According to HSE06, the (11-20) facet of Sn2SSe in R-3m (4.2 Å film) has a calculated smallest direct gap of 2.088 eV.

According to GGA-PBEsol, a neutral missing niobium atom (V_Nb) in Ta2NbC3 in P-3m1 (24-atom cell, from the pure elements) has a defect formation energy of 4.82 eV.

According to r²SCAN, vacancy-ordered double perovskite rubidium hexachlorostannate(IV) has a lattice constant a of 10.16 Å, a density of 3.186 g/cm³, a mean distance to the nearest neighbour of 2.702 Å and a shortest distance between two atoms of 2.447 Å. Experiment gives it a = 10.02 Å (single crystal, 105 K, single-crystal X-ray diffraction).

According to GGA-PBE, a neutral aluminum-on-gallium antisite (Al_Ga) (next to 3 As and 1 Sb) in GaAl2AsSb2 in Pm (24-atom cell) has a mean outward shift of the defect site's first shell of neighbours of -0.010 Å and a largest shift of a host atom of 0.013 Å.

At the PBE+D3(BJ) level, a two-dimensional crystal of InSbTe3 in R3m (1 layer) shows an energy of formation of -0.10 eV/atom.

At the GGA-PBEsol level, the (110) surface of chalcopyrite CuGaSe2 in I-42d (9.9 Å film) shows an electron affinity of 4.17 eV. Experiment gives CuGaSe2 (I-42d) an electron affinity of 4 eV.

At the LDA level, a two-dimensional crystal of MnPtSe4 shows an electron affinity of 5.48 eV.

At the GGA-PBE level, the (100) facet of AgCoAl in I4mm (8.7 Å film) shows a work function of 4.05 eV.